Computed values

[r²SCAN] monoclinic InAgS2O8 (No. 12): average volume per atom = 13.5 Å³ per atom
[EAM (force field)] tetragonal AuPdPt4 (No. 123): C44 = 54.70 GPa, ν (Hill average) = 0.404, aggregate compressional wave velocity VP = 3.909 km/s, vt (polycrystal) = 1.568 km/s, Debye temperature from elastic constants = 212.8 K
[r²SCAN] Ir4ZnSn7 (Amm2), middle pair: mean density of states in a window of roughly ±0.4 eV centred on EF = 0.494 states/eV per atom
[BEEF-vdW] LaTi2FeO6 (R3), neutral Fe vacancy, 40-atom cell, from the pure elements (remark: doubtful: it includes the strain energy of another functional's geometry): E_f = -1.71 eV
[PET-OMat-S (machine-learned potential)] HfTaS3Se (Pm) (remark: doubtful: it includes the strain energy of another functional's geometry): enthalpy of formation = -1.23 eV atom⁻¹
[r²SCAN] rhombohedral WNb3 (No. 166): theoretical electronic band gap = 0.00 eV
[SCAN+rVV10] orthorhombic Mo3WS4Te4 (No. 25), V_S^0 (next to 3 Mo), 24-atom cell: theoretical gap between the highest occupied and lowest unoccupied levels = 0.146 eV
[LDA] MgAg3Zn3 (P63/m), (0001) surface, 9.0 Å film: vacuum work function = 4.32 eV
[r²SCAN] NbMoCo4 (P-6m2), Ir substituting for Co (site 2 of 3), 1 in 24 (remark: doubtful: the cells may be in different spin or electronic states, so their differences needn't come from the stated change): mean density of states in a window of roughly ±0.4 eV centred on EF = 1.060 states/eV per atom
[HSE06] VSnO4 (I41md), (110) surface, 13.9 Å film (remark: doubtful: it includes the strain energy of another functional's geometry): surface energy σ = 1.14 J/m2
[PBEsol] Ba2SnTe3 (C2/c): enthalpy of formation = -1.24 eV atom⁻¹
[r2SCAN+rVV10] monoclinic Ni6CoHf2(001) surface (No. 12), 11.9 Å film: magnetic moment per atom = 0.29 μ_B/atom
[SevenNet-0 (machine-learned potential)] monoclinic Al2In2SeS3 (No. 8): average volume per atom = 28.5 Å³ per atom
[vdW-DF3-opt2] La5P4As, thin (001)-oriented layer, about 11 Å thick ({110} on the underlying cubic axes), with Sc for the outermost La: theoretical electronic band gap = 0.00 eV
[HSE06] tetragonal SnCs2Br4I2 (No. 139), I_Br^0, 36-atom cell: theoretical width of the largest electronic gap close to EF = 2.065 eV, theoretical gap between the highest occupied and lowest unoccupied levels = 1.581 eV; vs lab value: SnCs2Br4I2 (alloy, Fm-3m): optical gap 1.63 eV (film, UV-vis-NIR absorption edge)
[r2SCAN+D3(BJ)] Ta4Se3S5 (Cm): bulk modulus B = 45 GPa
[r2SCAN+D3(BJ)] rhombohedral SnAl3Sr2 (No. 166), Ca_Sr, 1 in 8 (remark: doubtful: it includes the strain energy of another functional's geometry): energy of substitution = -0.01 eV
[PBEsol] cubic Zn4Pt4Sr3 (No. 217): bulk modulus B = 79 GPa
[r²SCAN] AlCo2Ir, thin (110)-oriented layer, about 7 Å thick, with Ag for the outermost Al: theoretical electronic band gap = 0.00 eV
[CAM-B3LYP] rhombohedral AlGaS3 (No. 155), P_S (site 1 of 2), 1 in 24: theoretical width of the largest electronic gap close to EF = 3.962 eV, theoretical gap between the highest occupied and lowest unoccupied levels = 3.962 eV, net spin magnetic moment per cell = 1 μ_B, highest spin moment of any atom = 0.317 μ_B
[PET-OMat-S (machine-learned potential)] tetragonal Co2Fe (No. 123), V_Co^0 (next to 8 Fe), 24-atom cell, Fe-rich: E_f = 1.62 eV
[GAM] GaAl2C (P63/mmc), (10-10) surface, 7.9 Å film (remark: doubtful: it includes the strain energy of another functional's geometry): surface energy σ = 1.73 J/m2
[r²SCAN] tetragonal In5ZnRh2 (No. 84), In_Zn^0, 32-atom cell: mean density of states in a window of roughly ±0.4 eV centred on EF = 0.312 states/eV per atom
[r²SCAN] hexagonal Nb2ZrHfN4 (No. 187), V_N^0 (next to 3 Nb and 3 Zr), 32-atom cell: mean density of states in a window of roughly ±0.4 eV centred on EF = 0.370 states/eV per atom
[r²SCAN] Co4Ni3Ag (P2/m), neutral Ag-on-Co antisite (next to 4 Ag, 6 Co and 2 Ni), 32-atom cell, from the pure elements: E_f = 0.86 eV
[PBEsol] SrInN, (100) film, about 10 Å thick (on the ordered crystal's own axes), with Ag for the outermost In: theoretical electronic band gap = 0.00 eV
[TM] TaSe2 (Cmce), sheet, 1 layer: vacuum work function = 5.44 eV; vs lab value: TaSe2 (P63/mmc): work function 5.5 eV (film, 4 layers, in-situ ultraviolet photoemission)
[r2SCAN+rVV10] ScGaN2 (C2/m), (010) surface, 6.2 Å film (remark: doubtful: the cells may differ in a second way, such as a distortion that only some of them made, so their differences needn't come from the stated change): EA = 3.21 eV
[LDA] Sr2CaPbSe4 (P2/m), Bi substituting for Pb, 1 in 4 (remark: doubtful: it includes the strain energy of another functional's geometry): energy of substitution = 1.81 eV
[HISS] monoclinic Bi2GaIn6(100) surface (No. 12), 9.2 Å film: mean density of states in a window of roughly ±0.2 eV centred on EF = 0.425 states/eV per atom
[r2SCAN+SOC] tetragonal AlW4Ta5(110) surface (No. 123), 6.9 Å film: vacuum work function = 4.91 eV
[PBEsol] orthorhombic In2Sr3P4(001) surface (No. 58), 8.6 Å film: EA = 3.22 eV